Computed values

crystal, space group, system, experimental value, method, remark, result
NiCN2, R-3m, -, -, PBEsol, -, largest atomic spin magnetic moment 1.161 Bohr magnetons
CrAlS3, Cmc21, in the unit cell of CrAlSe3, -, r²SCAN, -, largest atomic spin magnetic moment 3.005 Bohr magnetons
α-AuO2F6, -, P = 4 GPa, -, vdW-DF-C09, -, largest atomic spin magnetic moment 0.496 Bohr magnetons
BaFeSO6, P312, -, -, PBE0, -, largest atomic spin magnetic moment 1.923 Bohr magnetons
VSTe, P3m1, -, -, HSE12s, -, largest atomic spin magnetic moment 1.786 Bohr magnetons
GdZnAsO, R-3m, -, -, r²SCAN, -, largest atomic spin magnetic moment 6.751 Bohr magnetons
CaMnSe2O8, C2/m, -, -, SCAN+rVV10, -, largest atomic spin magnetic moment 4.517 Bohr magnetons
TiMnTe4, P-3m1, -, -, HSE03, -, largest atomic spin magnetic moment 3.954 Bohr magnetons
MnZn2CoSe4, P-42m, -, -, r²SCAN, -, largest atomic spin magnetic moment 4.291 Bohr magnetons
TaMoS3Te, P3m1, -2% biaxial strain in the (0001) plane, -, HSE06+D3(BJ), "doubtful: the run may have ended in a false, metastable or unconverged electronic or spin state", largest atomic spin magnetic moment 0.010 Bohr magnetons
cubic double perovskite Sr2MnTeO6, -, -, -, WC, not the ground state, largest atomic spin magnetic moment 4.265 Bohr magnetons
Ba2GdTaO6, Fm-3m, in the unit cell of Ba2ScTaO6, -, PBEsol, -, largest atomic spin magnetic moment 6.736 Bohr magnetons
ZnRhF6, R-3, "biaxial ε_∥ = +2.4%, (0001) plane", -, r2SCAN+rVV10, -, largest atomic spin magnetic moment 0.641 Bohr magnetons
V2SnPtS8, P3m1, -, -, HSE06, -, largest atomic spin magnetic moment 1.304 Bohr magnetons
Mn3ZnS2Te2, Pm, shear strain of +3.6% between the [001] and [010] directions, -, HSE06, -, largest atomic spin magnetic moment 4.526 Bohr magnetons; E_strain 1.305 meV/atom; τ 0.440 GPa
Ba2CoZnO2Se2, P3m1, -, -, optB88-vdW+U, not the ground state, largest atomic spin magnetic moment 2.553 Bohr magnetons
MnGa2Se4, I-4, -1.2% biaxial strain in the (001) plane, "unstrained MnGa2Se4 (I-4): ordered moment 4.8 μB (for Mn, neutron powder diffraction at 4.2 and 3 K)", PBEsol, -, largest atomic spin magnetic moment 4.169 Bohr magnetons; E_strain 1.003 meV/atom; ⟨σ_∥⟩ (tension positive) -0.570 GPa
PuCl3, P63/m, +4.5% biaxial strain in the (0001) plane, -, SOGGA, -, largest atomic spin magnetic moment 5.002 Bohr magnetons; E_strain 12.96 meV/atom; ⟨σ_∥⟩ (tension positive) 1.793 GPa
Cs2MoOBr5, I4mm, -, -, PBEsol, -, largest atomic spin magnetic moment 0.435 Bohr magnetons
La2CoNiO6, R-3, -, -, r2SCAN+rVV10, -, largest atomic spin magnetic moment 1.462 Bohr magnetons
WVTe4, Amm2, -, -, LDA, -, largest atomic spin magnetic moment 0.934 Bohr magnetons
TiFeNiAl, F-43m, -, -, HSE03, doubtful, largest atomic spin magnetic moment 1.644 Bohr magnetons
orthorhombic CuGeO3, -, -0.5% uniaxial strain parallel to [010], -, TPSSh, not the ground state, largest atomic spin magnetic moment 0.701 Bohr magnetons
ZnFeP2O7, P1, -, -, PBEsol+U, -, largest atomic spin magnetic moment 3.765 Bohr magnetons